At the DFT (PBE) level, rhombohedral Cd6HgTe7 (R3m) ([0001] axis strained uniaxially by +1.5%) shows a cell volume per atom of 36.7 Å³ per atom.

According to DFT (PBE), SnGe (P63/mmc) has a cell volume per atom of 25.1 Å³ per atom.

At the SevenNet-l3i5 (machine-learned potential) level, hexagonal ZrMoN2 (P-6m2) (+1% biaxial strain parallel to (0001)) shows a cell volume per atom of 11.4 Å³ per atom.

In the lab, ZrH2 (I4/mmm) at ambient pressure shows a volume of 9.09 Å³/atom (diffraction). According to r2SCAN meta-GGA, ε-ZrH2 (I4/mmm) (at 12 GPa) has a cell volume per atom of 8.5 Å³ per atom.